Calculated properties

Task: estimate the SevenNet-l3i5 (machine-learned potential) result for Mg7S3Se2Te2 (Imm2).
Answer: minimum optical phonon frequency ω_min at the Γ point (imaginary modes negative) 36.75 cm-1

Q: What does GGA-PBEsol give for a 2D slab of S6SnTaTi (remark: doubtful)?
A: The work function Φ is 5.63 eV.

Q: What does SevenNet-0 (machine-learned potential) give for 21R-SiC (R3m) (-0.75% uniaxial strain along [0001])?
A: The average volume per atom is 10.4 Å3/atom.
Experimentally, unstrained SiC (P3m1) has a volume of 10.34 Å³/atom (diffraction).

Task: estimate the r²SCAN result for cubic perovskite CaO3Sn.
Answer: average volume per atom 13.0 Å3/atom
In experiments on it, the volume is 10.97 Å³/atom (diffraction).

Q: What does rVV10 give for CGeSi2 (Cm) (-1.5% biaxial (001) strain at constant perpendicular cell length)?
A: The calculated VBM–CBM gap is 0.00 eV.

Task: estimate the GGA-PBEsol result for Ge3Si2Sn (Cc).
Answer: ΔE vs. Imm2 order -3.197 meV per atom

Task: estimate the SevenNet-0 (machine-learned potential) result for CSi9 (I-4).
Answer: C44 46.72 GPa, VRH Poisson's ratio 0.313, H_V (empirical estimate) 5.934 GPa, longitudinal sound velocity v_l (polycrystalline) 7.700 km s⁻¹, polycrystalline shear wave velocity 4.017 km s⁻¹ and θ_D from the mean sound velocity 510.1 K

Task: estimate the GGA-PBE result for Cu2InO4Sc (P312).
Answer: ΔE vs. P-3m1 order 17.53 meV per atom and hole effective mass m_h* harmonically averaged over directions 3.038 m_0